Calculated properties

1. Cu2NiSn [No. 38]: SevenNet-0 (machine-learned potential) volume per atom 13.8 Å^3/atom [expt.: Cu2NiSn (Fm-3m): volume 13.26 Å³/atom (diffraction)]
2. PbZrO3 [No. 99]: DFT (LDA) volume per atom 14.1 Å^3/atom [expt.: PbZrO3 (Pbam): volume 14.25 Å³/atom (300 K, diffraction)]
3. wolframite-type ScTaO4 [P2/c]: DFT (r2SCAN) volume per atom 11.6 Å^3/atom
4. chalcopyrite CdSnAs2 [No. 122]: PBE+D3(BJ) volume per atom 28.1 Å^3/atom
5. L12 Pt3Cd: DFT (r2SCAN) volume per atom 16.1 Å^3/atom
6. GeSc2SeTe3 [No. 44], uniaxial strain ε = -1.5% along [001]: DFT (PBEsol) volume per atom 26.4 Å^3/atom
7. HfSSe [No. 160]: PET-OMat-S+D3(BJ) (machine-learned potential) volume per atom 22.6 Å^3/atom
8. Ga2PAs [R3m], R3m order with 38% unlike pairs: GFN1-xTB (tight binding) volume per atom 23.3 Å^3/atom
9. FeMn2As2O9 [No. 108]: PBE+U volume per atom 15.7 Å^3/atom
10. GeY2S4 [I-4m2]: MACE-MPA-0 (machine-learned potential) volume per atom 23.9 Å^3/atom
11. BaSrZr2O6 [No. 123]: TPSS volume per atom 14.7 Å^3/atom
12. CaSn3Se2S2 [No. 123], -1% (001) biaxial strain: PET-OMAD-S (machine-learned potential) volume per atom 24.4 Å^3/atom
13. PtNi3GeSi3 [No. 6], +2.4% (010) biaxial strain: DFT (PBEsol) volume per atom 13.1 Å^3/atom
14. Ca2NH [No. 187], at 6 GPa: DFT (PBEsol) volume per atom 16.0 Å^3/atom [expt.: Ca2NH (Fd-3m) at ambient pressure: volume 16.28 Å³/atom (293 K, diffraction)]
15. V2WMoS8 [No. 187], -3% (0001) biaxial strain: PBE+D3(BJ) volume per atom 16.1 Å^3/atom
16. In3Ga2N5 [No. 166]: MACE-MPA-0 (machine-learned potential) volume per atom 11.7 Å^3/atom
17. α-Ti: rev-vdW-DF2 volume per atom 17.0 Å^3/atom [expt.: volume 17.66 Å³/atom (diffraction)]
18. L12 YPd3: DFT (PBEsol) volume per atom 16.7 Å^3/atom [expt.: volume 16.89 Å³/atom (diffraction)]
19. cubic SrTiO3, -1.5% (001) biaxial strain: WC volume per atom 11.6 Å^3/atom [expt.: unstrained SrTiO3 (Pm-3m): volume 11.91 Å³/atom (diffraction)]
20. ZrNbO4 [No. 115]: DFT (LDA) volume per atom 10.4 Å^3/atom
21. CoNi4Si10 [No. 87], at 2.5 GPa: GFN1-xTB (tight binding) volume per atom 14.4 Å^3/atom
22. HfTaNbTiO8 [Cmm2]: PET-OMat-S (machine-learned potential) volume per atom 12.1 Å^3/atom
23. Ge3Si7 [No. 160], -1% (0001) biaxial strain: PET-OMAD-S (machine-learned potential) volume per atom 20.5 Å^3/atom
24. SnSi9 [I-4]: PET-OMat-S (machine-learned potential) volume per atom 21.6 Å^3/atom
25. In4Te2SeS [No. 156], -3% (0001) biaxial strain: PBE+D3(BJ) volume per atom 30.3 Å^3/atom
26. ZrTi3NbN5 [No. 107], +3% (001) biaxial strain: PET-OMat-S (machine-learned potential) volume per atom 11.0 Å^3/atom
27. BaYAu2O5 [P4/mmm]: DFT (PBE) volume per atom 15.9 Å^3/atom
28. CdGeAs4P2 [P-6m2], at 12 GPa: PBE+D3(BJ) volume per atom 16.7 Å^3/atom
29. zincblende CdSe [No. 216]: bond-order (force field) volume per atom 27.6 Å^3/atom [expt.: CdSe (P63mc): volume 28.05 Å³/atom (diffraction)]
30. CdGeN2 [No. 156]: SevenNet-l3i5 (machine-learned potential) volume per atom 14.0 Å^3/atom
31. monoclinic ZrO2 [P21/c]: DFT (r2SCAN) volume per atom 11.8 Å^3/atom [expt.: volume 11.74 Å³/atom (diffraction)]
32. Ni2AuSn [No. 123], +2.4% (001) biaxial strain: DFT (PBE) volume per atom 15.1 Å^3/atom